Computed values

Calculations on GaIn₃PAs₃ (R3m, rhombohedral) with PBEsol (remark: without LO-TO splitting) yield a top optical phonon of 311 cm-1. With r2SCAN+D3(BJ)-ATM, we obtain for La₂SeO₅ (Aem2, orthorhombic) (4 GPa) a mean electronic relative permittivity of 3.855 and a long-wavelength refractive index (mean over directions) of 1.964. Calculations on NbHfCo₄Si₄ (Cmmm, orthorhombic) with r²SCAN yield a volume of 12.8 Å³/atom. Calculations on Sc₂AsPSe₆Te₂ (P1, triclinic) with PET-OMat-S (machine-learned potential) yield a lowest optical phonon at the zone centre (negative if imaginary) of 32.17 cm⁻¹. Calculations on Al₂SrO₄ (Fd3̄m, cubic) with LDA yield a mean electron mass of 0.34 m_e. Calculations on Cu₂MgBaP₂ (P3̄m1, trigonal) (under biaxial strain of -1% in the (112̄0) plane) with PBEsol yield a volume of 17.9 Å³/atom. Calculations on Ba2ZnSeO6 (Fm-3m) with MN15 yield a theoretical smallest direct gap of 4.074 eV. Calculations on Na3ScCl6 (R-3) with HSE06+BSE yield a binding energy of the lowest direct exciton of 2.021 eV, an energy of the lowest bright exciton of 4.067 eV and a refractive index at 589 nm with excitons of 1.849. Calculations on wurtzite MnTe with HSE06 (remark: not the ground state) yield a theoretical band gap of 1.90 eV. In experiments on MnTe (P63mc), the band gap is 2.5 eV (film, 100 nm, Tauc plot from transmittance and reflectance). Calculations on CdLiKS₂ (P2/c, monoclinic) with r²SCAN yield a mean electron mass of 0.31 m_e. Calculations on AgCuSn (P-6m2) with r2SCAN+D3(BJ) yield an energy of formation of 0.21 eV/atom. Calculations on Cu₄PdSc (F4̄3m, cubic) with PET-OMat-S (machine-learned potential) yield a shear modulus (Hill average) of 42.58 GPa, a Young's modulus (Hill average) of 114.9 GPa, an elastic constant C11 of 181.6 GPa, an elastic constant C12 of 100.1 GPa, an elastic constant C44 of 43.84 GPa and a highest zone-centre vibration of the computed cell of 326.8 cm⁻¹.